Simulation summary

GGA-PBEsol gives C7Sn (Cm) a density of 4.084 g/cm³, a mean distance to the nearest neighbour of 1.531 Å, a lattice constant a of 9.241 Å, a lattice constant b of 2.528 Å, a lattice constant c of 7.593 Å and a β of the conventional cell of 111.6 °.

GGA-PBE predicts that La₂ScInO₆ (P4/mmm) has a density of 6.311 g/cm³, a mean distance to the nearest neighbour of 2.217 Å, a lattice constant a of 5.829 Å, a lattice constant c of 4.132 Å and a mean distance from the In site to its 6 nearest neighbours of 2.084 Å.

GGA-PBEsol predicts that Ca2TiMnO6 (P4/mmm) has a density of 4.296 g/cm³, a mean distance to the nearest neighbour of 2.028 Å, a lattice constant a of 5.327 Å, a lattice constant c of 3.800 Å and a mean distance from the Mn site to its 6 nearest neighbours of 1.867 Å.

r²SCAN predicts that LaPbAlTiO₆ (P4/nmm) has a density of 7.421 g/cm³, a mean distance to the nearest neighbour of 2.067 Å, a lattice constant a of 5.477 Å and a lattice constant c of 7.714 Å.

GGA-PBEsol gives HgB2CSn (Pmn21) a density of 7.526 g/cm³, a mean distance to the nearest neighbour of 2.001 Å, a lattice constant a of 2.872 Å, a lattice constant c of 4.800 Å and a mean distance from the Sn site to its 4 nearest neighbours of 2.442 Å.

GGA-PBEsol predicts that AgMg₃ (P6₃/mmc) has a density of 3.849 g/cm³, a mean distance to the nearest neighbour of 2.964 Å, a lattice constant a of 6.081 Å, a lattice constant c of 4.870 Å and a mean distance from the Mg site to its 12 nearest neighbours of 3.026 Å. Experimentally, AgMg3 (P63/mmc) has a = 4.88, c = 7.79 Å.

r²SCAN gives Sr₂NbTiO₆ (P4/mmm) a density of 5.429 g/cm³, a mean distance to the nearest neighbour of 2.150 Å, a lattice constant a of 5.621 Å, a lattice constant c of 3.989 Å and a mean distance from the Ti site to its 6 nearest neighbours of 1.985 Å.

GGA-PBEsol predicts that Pt3Rh (Cmmm) has a density of 19.52 g/cm³, a mean distance to the nearest neighbour of 2.745 Å, a lattice constant a of 5.493 Å, a lattice constant b of 7.766 Å, a lattice constant c of 2.745 Å and a mean distance from the Rh site to its 12 nearest neighbours of 2.746 Å.

GGA-PBEsol gives YSc₄BN₆ (P4mm) a density of 4.425 g/cm³, a mean distance to the nearest neighbour of 1.934 Å, a lattice constant a of 3.224 Å, a lattice constant c of 13.13 Å and a mean distance from the B site to its 6 nearest neighbours of 2.029 Å.

GGA-PBE predicts that Ti2NbTaSi8 (Pmm2) has a density of 5.587 g/cm³, a mean distance to the nearest neighbour of 2.517 Å, a lattice constant a of 3.550 Å, a lattice constant b of 3.586 Å, a lattice constant c of 13.87 Å and a mean distance from the Ta site to its 10 nearest neighbours of 2.723 Å.

GGA-PBE gives Y₂Si₃N₄O₃ melilite a density of 4.216 g/cm³, a mean distance to the nearest neighbour of 1.804 Å, a lattice constant a of 7.640 Å, a lattice constant c of 4.940 Å and a mean distance from the Y site to its 9 nearest neighbours of 2.565 Å. As measured, it has a = 7.599, c = 4.911 Å (time-of-flight neutron powder diffraction).

GGA-PBEsol predicts that CuFeCl₄ (Cmmm) has a density of 3.609 g/cm³, a mean distance to the nearest neighbour of 2.347 Å, a lattice constant a of 7.905 Å, a lattice constant b of 8.813 Å, a lattice constant c of 3.450 Å and a mean distance from the Cl site to its 3 nearest neighbours of 2.428 Å.

GGA-PBE gives SrPbP (P6̄m2) a density of 6.033 g/cm³, a mean distance to the nearest neighbour of 3.063 Å, a lattice constant a of 4.875 Å, a lattice constant c of 4.357 Å and a mean distance from the Pb site to its 3 nearest neighbours of 2.815 Å.

r²SCAN predicts that W₃C (Pnma) has a density of 17.93 g/cm³, a mean distance to the nearest neighbour of 2.175 Å, a lattice constant a of 5.554 Å, a lattice constant b of 7.553 Å, a lattice constant c of 4.978 Å and a mean distance from the W site to its 2 nearest neighbours of 2.204 Å.

r²SCAN gives Mg₂SiO₄ (P3̄m1) (P = 7.5 GPa) a density of 3.394 g/cm³, a mean distance to the nearest neighbour of 1.747 Å and a shortest distance from Mg to another atom of 2.002 Å. When Mg2SiO4 (forsterite, Pnma) at ambient pressure is measured, the density is 3.222 g/cm³.

GGA-PBEsol predicts that cubic Ti₂C ((110) in-plane biaxial strain of +0.8%) has a density of 4.530 g/cm³, a mean distance to the nearest neighbour of 2.092 Å, a shortest distance from C to its first shell of neighbours of 2.089 Å, a longest distance from C to its first shell of neighbours of 2.098 Å and a strain normal to the (110) plane of -0.435 %.

GGA-PBEsol gives CdHg2S3 (Cm) a density of 6.676 g/cm³, a mean distance to the nearest neighbour of 2.534 Å, a lattice constant a of 7.190 Å, a lattice constant b of 12.45 Å, a lattice constant c of 7.187 Å and a β of the conventional cell of 109.5 °.

GGA-PBEsol gives SnSi₂O₆ (C222) a density of 3.073 g/cm³, a mean distance to the nearest neighbour of 1.654 Å, a lattice constant a of 5.217 Å, a lattice constant c of 5.874 Å and a mean distance from the Sn site to its 4 nearest neighbours of 1.928 Å.

GGA-PBE predicts that TiO₂ (Pnma) has a density of 2.594 g/cm³, a mean distance to the nearest neighbour of 1.843 Å, a lattice constant a of 5.984 Å, a lattice constant b of 3.772 Å, a lattice constant c of 9.061 Å and a shortest distance from Ti to another atom of 1.787 Å. In the lab, TiO2 (phase not stated) shows a density of 4.23 g/cm³ (fully dense).

rev-vdW-DF2 predicts that SnSe (P6₃/mmc) has a density of 5.930 g/cm³, a mean distance to the nearest neighbour of 3.034 Å, a lattice constant a of 4.119 Å, a lattice constant c of 7.534 Å and a shortest distance from Sn to another atom of 3.034 Å. In experiments on SnSe (orthorhombic, Pnma), the density is 6.174 g/cm³.

PBE+D3(BJ) predicts that Re2S3Se (Pm) has a density of 8.516 g/cm³, a mean distance to the nearest neighbour of 2.409 Å, a lattice constant a of 5.750 Å, a lattice constant b of 3.045 Å, a lattice constant c of 6.368 Å and a β of the conventional cell of 106.8 °.

GGA-PBEsol predicts that BaAl₂ (Fd3̄m) has a density of 4.297 g/cm³, a mean distance to the nearest neighbour of 3.138 Å, a lattice constant a of 8.394 Å and a mean distance from the Al site to its 6 nearest neighbours of 2.968 Å. In the lab, it shows a = 8.702 Å.

rev-vdW-DF2 gives CoAuAs₄ (C2/m) a density of 8.444 g/cm³, a mean distance to the nearest neighbour of 2.547 Å, a lattice constant a of 11.61 Å, a lattice constant b of 2.787 Å, a lattice constant c of 7.110 Å and a β of the conventional cell of 108.2 °.

GGA-PBE predicts that PbAs2O6 (P-31m) has a density of 6.309 g/cm³, a mean distance to the nearest neighbour of 1.952 Å, a lattice constant a of 4.976 Å, a lattice constant c of 5.562 Å and a mean distance from the Pb site to its 6 nearest neighbours of 2.577 Å. In the lab, it shows a density of 6.42 g/cm³ (288 K) and a = 4.87, c = 5.49 Å (PbSb2O6 type).

PBE+D3(BJ) gives SnPtS4 (P2/m) a density of 6.112 g/cm³, a mean distance to the nearest neighbour of 2.428 Å, a lattice constant a of 5.296 Å, a lattice constant b of 3.628 Å, a lattice constant c of 6.251 Å and a β of the conventional cell of 90.77 °.

GGA-PBE predicts that LiCrC₂O₆ (R32) has a density of 2.948 g/cm³, a mean distance to the nearest neighbour of 1.469 Å, a lattice constant a of 4.658 Å, a lattice constant c of 16.09 Å and a mean distance from the Cr site to its 6 nearest neighbours of 2.021 Å.

GGA-PBEsol gives CoPt2Cu (I-4m2) a density of 16.18 g/cm³, a mean distance to the nearest neighbour of 2.618 Å, a lattice constant a of 3.702 Å, a lattice constant c of 7.678 Å and a mean distance from the Cu site to its 12 nearest neighbours of 2.651 Å.

GGA-PBEsol gives ordered Mo₀.₂₅W₀.₇₅ (Fm3̄m) ((001) in-plane biaxial strain of +2%) a density of 16.84 g/cm³, a mean distance to the nearest neighbour of 2.748 Å, a shortest distance from Mo to its first shell of neighbours of 2.748 Å, a longest distance from Mo to its first shell of neighbours of 2.748 Å and a strain normal to the (001) plane of -1.463 %.

GGA-PBEsol predicts that SrLa (Pm3̄m) has a density of 4.482 g/cm³, a mean distance to the nearest neighbour of 3.792 Å, a lattice constant a of 4.378 Å and a shortest distance from La to another atom of 3.792 Å.

GGA-PBEsol predicts that GeTi₃O₈ (C2) has a density of 2.040 g/cm³, a mean distance to the nearest neighbour of 1.775 Å, a lattice constant a of 8.245 Å, a lattice constant b of 8.246 Å, a lattice constant c of 8.244 Å and a β of the conventional cell of 90.00 °.

GGA-PBEsol gives Sr₂HfNbO₆ (P4/mmm) a density of 6.738 g/cm³, a mean distance to the nearest neighbour of 2.185 Å, a lattice constant a of 5.740 Å, a lattice constant c of 4.058 Å and a mean distance from the Nb site to its 6 nearest neighbours of 2.013 Å.

GGA-PBE gives SnBiSbS4 (I-4m2) a density of 5.303 g/cm³, a mean distance to the nearest neighbour of 2.775 Å, a lattice constant a of 5.667 Å, a lattice constant c of 11.27 Å and a mean distance from the S site to its first shell of neighbours of 2.829 Å.